[PET-OMat-S (machine-learned potential)] cubic CaIr4Y [No. 216], (001) plane strained biaxially by +2% (remark: without LO-TO splitting): highest optical phonon frequency at Γ = 220 cm^-1
[GGA-PBEsol] orthorhombic Au2BiCs4Sb [No. 38]: formation energy from the elements = -0.5 eV per atom
[WC] trigonal Ga2H2Sr [No. 164]: near-Fermi-level density of states (DOS, window half-width ≈ 0.2 eV) = 0.048 states/eV per atom
[GGA-PBEsol] AgInSn [R-3m]: near-Fermi-level density of states (DOS, window half-width ≈ 0.2 eV) = 0.405 states/eV per atom, C11 = 71.32 GPa, C12 = 56.32 GPa, C13 = 51.61 GPa, C33 = 62.75 GPa, C44 = 7.66 GPa
[SevenNet-l3i5 (machine-learned potential)] rhombohedral CdTe5Zn4 [No. 160]: formation energy from the elements = -0.5 eV per atom
[r²SCAN] ScP [P63/mmc]: near-Fermi-level density of states (DOS, window half-width ≈ 0.2 eV) = 0.117 states/eV per atom
[BEEF-vdW] TiTa2W3 [P2/m]: computed band gap = 0.0 eV
[r²SCAN] rhombohedral In2N4ScY [No. 160], under uniaxial strain of -3% in the [0001] direction, other dimensions fixed: strain energy = 13.81 meV atom⁻¹, uniaxial stress (tension positive) = -11.17 GPa
[r2SCAN+D3(BJ)] hexagonal Pt2ScZn3 [No. 191], (0001) plane strained biaxially by +0.5%: atomic volume = 16 Å3/atom
[r2SCAN+rVV10] rhombohedral Bi2GeTe4 [No. 160]: volumetric mass density = 7.167 g/cc, average distance from each atom to its closest neighbor = 3.012 Å, lattice parameter along the a axis = 4.298 Å, c = 43.49 Å, avg. NN distance at the Bi site (6 neighbors) = 3.145 Å; vs experimental value: Bi2GeTe4 (hexagonal, R-3m): density 7.54 g/cm³ (experimental density)
[LDA] tetragonal N5Nb4 [No. 87], under uniaxial strain of +1.5% in the [100] direction, other dimensions fixed: near-Fermi-level density of states (DOS, window half-width ≈ 0.2 eV) = 0.233 states/eV per atom
[HSE] trigonal AsIn6N2P3 [No. 156]: G_H = 33.24 GPa, Young's modulus (Voigt–Reuss–Hill average) = 87.31 GPa, C11 = 119.0 GPa, C12 = 57.28 GPa, C13 = 48.90 GPa, C33 = 156.2 GPa
[HSE] tetragonal AuNNiSr2 [No. 123]: computed band gap = 0.0 eV
[GGA-PBEsol] monoclinic Cu2MgSn2 [No. 12] (remark: without LO-TO splitting): highest optical phonon frequency at Γ = 219 cm^-1
[MACE-MPA-0+D3(BJ) (machine-learned potential)] monoclinic La2O2S3Sr2 [No. 12]: formation energy from the elements = -2.7 eV per atom
[LDA] BaCuAs2 [Cmcm], -1.5% biaxial strain in the (001) plane, other dimensions held: near-Fermi-level density of states (DOS, window half-width ≈ 0.2 eV) = 0.338 states/eV per atom
[PET-MAD-S 1.6 (machine-learned potential)] rock-salt InP [Fm-3m]: atomic volume = 21 Å3/atom; vs experimental value: InP (F-43m): volume 25.27 Å³/atom (diffraction)
[rev-vdW-DF2] Ti2Ru [I4/mmm] (remark: doubtful: it includes the strain energy of another functional's geometry): formation energy from the elements = -0.5 eV per atom
[GGA-PBEsol] tetragonal hafnium monosulfide (HfS) [No. 109], (001) plane strained biaxially by -3%: computed band gap = 0.0 eV
[HSE] rhombohedral manganese metastannate (MnSnO3) [No. 148], lattice parameters set to MgSnO3 values: average distance from each atom to its closest neighbor = 2.016 Å, avg. NN distance at the Mn site (6 neighbors) = 2.168 Å
[r²SCAN] monoclinic La6OSTe4 [No. 12], under 4 GPa pressure: lowest ω_opt(Γ) (< 0 if imaginary) = 53.83 cm^-1
[HSE] GaAlBi2 [R3m] (remark: without LO-TO splitting): highest optical phonon frequency at Γ = 293 cm^-1
[r²SCAN] rhombohedral CdSe2Zn [No. 160], (0001) plane strained biaxially by +2%, remaining dimensions unchanged: average distance from each atom to its closest neighbor = 2.532 Å, shortest Se–X distance (X in the first shell) = 2.462 Å, largest Se–ligand distance in the first coordination shell = 2.673 Å
[PET-OMAD-S (machine-learned potential)] NiBi2 [C2/m], at 1.5 GPa (remark: without LO-TO splitting): highest optical phonon frequency at Γ = 211 cm^-1
[optB88-vdW] LuTe [P4/nmm]: near-Fermi-level density of states (DOS, window half-width ≈ 0.2 eV) = 0.539 states/eV per atom, average Fermi velocity = 4.846 10⁵ m/s
[r²SCAN] orthorhombic HgSTe2Zn2 [No. 44], lattice parameters set to Cd2HgSTe2 values (remark: without LO-TO splitting): highest optical phonon frequency at Γ = 202 cm^-1
[PET-MAD-S 1.6 (machine-learned potential)] rhombohedral As4B4InN [No. 160]: formation energy from the elements = -0.1 eV per atom
[PET-OMat-S (machine-learned potential)] tetragonal AlAs2B [No. 115]: atomic volume = 19 Å3/atom
[r²SCAN] HZnOF [Pnma]: atomic volume = 9 Å3/atom; vs experimental value: volume 9.38 Å³/atom (diffraction)
[r2SCAN+D3(BJ)] trigonal Mo3S7SeSn [No. 156]: lowest ω_opt(Γ) (< 0 if imaginary) = 17.51 cm^-1
[HISS] tetragonal Cu2GaMg [No. 123], shear strain of +3.6% between the [100] and [001] directions: lowest ω_opt(Γ) (< 0 if imaginary) = 81.63 cm^-1
[HSEsol] orthorhombic BaSSe [No. 63]: computed direct band gap = 1.978 eV